Computed values

When rock-salt TiC is calculated with LDA, the DOS near EF (about ±0.2 eV) is 0.149 states/eV per atom, the Voigt–Reuss–Hill shear modulus is 197.0 GPa, the VRH-averaged elastic modulus E is 480.3 GPa, the elastic constant C11 is 595.3 GPa, the elastic constant C12 is 129.9 GPa and the elastic constant C44 is 176.2 GPa. Measurements on it find a shear modulus of 193 GPa (298 K), a Young's modulus of 470 GPa (fcc), a C11 of 515 GPa, a C12 of 113 GPa and a C44 of 180.9 GPa (single crystal, 298 K).

When IrCo intermetallic [Pm, #6] ((010) in-plane biaxial strain of -1%) is calculated with PBE, the lattice parameter along the a axis is 4.525 angstrom, the length of lattice vector b is 2.682 angstrom, the unit-cell edge length c is 6.301 angstrom, the calculated density is 16.36 g cm⁻³, the mean distance to the closest neighbouring atom is 2.528 angstrom and the minimum distance from Co to its nearest neighbors is 2.486 angstrom.

When In2GaAl2Sb5 [Imm2] is calculated with PBEsol, the theoretical E_gap is 0.31 eV.

We ran optB88-vdW on CaMn2Si4O12 [C2] and found that its maximum local spin moment is 3.576 μB.

When Mg₂AsH [P4/mmm, #123] is calculated with PW91, the ΔHf is -0.41 eV/atom.

We ran PBE0@PBE on ZnCdS2O8 [Amm2] and found that its theoretical minimum direct energy gap is 6.526 eV.

We ran PBEsol on Cd₅HgSe₆ (cadmium mercury selenide) [Cm, #8] (uniaxially strained by +2.4% along [100]) and found that its E_strained − E_unstrained is 2.052 meV per atom and its applied uniaxial stress (σ > 0 for tension) is 1.040 GPa.

When Al₄C₂Sn [R3m, #160] (under an applied pressure of 8 GPa) is calculated with PBE+D3(BJ), the DOS near EF (about ±0.2 eV) is 0.229 states/eV per atom.

When GeBi₂Sb₂Te₇ [P3m1, #156] is calculated with HSE06@PBE (remark: doubtful: the step to a band edge, which was taken from another method's bands, may not hold here), the theoretical minimum direct energy gap is 0.449 eV.

We ran AM05 on Ti₂AlCu intermetallic [P4mm, #99] and found that its average volume per atom is 14.9 Å^3/atom.

When NbSiC₂ [P6₃mc, #186] is calculated with PET-OMat-S (machine-learned potential), the average volume per atom is 12.5 Å^3/atom.

When ordered Ge₀.₅Sn₀.₅N [R-3m, #166] is calculated with r²SCAN+rVV10, the elastic constant C44 is 63.35 GPa, the VRH Poisson's ratio is 0.294, the longitudinal sound velocity vl (polycrystalline) is 6.178 km s⁻¹, the transverse sound velocity vt of the polycrystalline aggregate is 3.339 km s⁻¹ and the θD from the mean sound velocity is 473.9 K.

When PtCuAl [P3m1] is calculated with PBEsol, the θD from the mean sound velocity is 318.3 K.

When ordered GaTe₀.₂₅Se₀.₇₅ [P3m1, #156] (uniaxially strained by -2.25% along [1-100]) is calculated with PBE+D3(BJ), the average volume per atom is 25.6 Å^3/atom.

When Pt2Ru2GeSi [R3m] is calculated with SevenNet-l3i5 (machine-learned potential) (remark: without LO-TO splitting), the highest phonon wavenumber at q = 0 (without LO–TO splitting) is 388 cm⁻¹.

We ran PBE on Ti2SiGe [Pmmm] (at 15 GPa) and found that its DOS near EF (about ±0.2 eV) is 0.534 states/eV per atom.

We ran LDA on PtCu₃Al₈ intermetallic [C222, #21] (remark: doubtful: it includes the strain energy of another functional's geometry) and found that its ΔHf is -0.32 eV/atom.

When CsSrCl₃ (cesium strontium chloride) [Cmcm, #63] ((100) in-plane biaxial strain of -0.75%) is calculated with HSE06@PBE, the theoretical minimum direct energy gap is 6.835 eV.

When CoCu [P-6m2] is calculated with PET-OMat-S (machine-learned potential), the elastic constant C44 is 48.78 GPa.

We ran PBEsol on ordered Hf₀.₇₅Ti₀.₂₅O₂ [P4/mmm, #123] (remark: doubtful) and found that its directionally averaged hole effective mass (harmonic mean) is 0.640 m_e.

When spinel CdIn2O4 [Fd-3m] is calculated with PBE0, the theoretical E_gap is 3.07 eV.

When tetragonal BaTiO₃ [P4mm, #99] is calculated with GW (G0W0@LDA), the theoretical minimum direct energy gap is 3.908 eV. When BaTiO3 (P4mm) is measured, the smallest direct gap is 3.13 eV (tetragonal, single crystal, 298 K, from k^2 extrapolation, optical absorption edge).

When pyrargyrite Ag₃SbS₃ [R3c, #161] ((0001) in-plane biaxial strain of -2.4%) is calculated with PET-OMat-S+D3(BJ) (machine-learned potential), the E_strained − E_unstrained is 1.800 meV per atom and the ⟨σ∥⟩ (tension positive) is -0.634 GPa.

When AgI (silver iodide) [F-43m, #216] (initially cubic ZB) is calculated with PBE+D3(BJ), the calculated density is 5.687 g cm⁻³, the mean distance to the closest neighbouring atom is 2.813 angstrom, the lattice parameter along the a axis is 6.497 angstrom and the shortest interatomic distance involving Ag is 2.813 angstrom. When it is measured, the density is 5.67 g/cm³ (sphalerite) and a = 6.47 Å (cF8).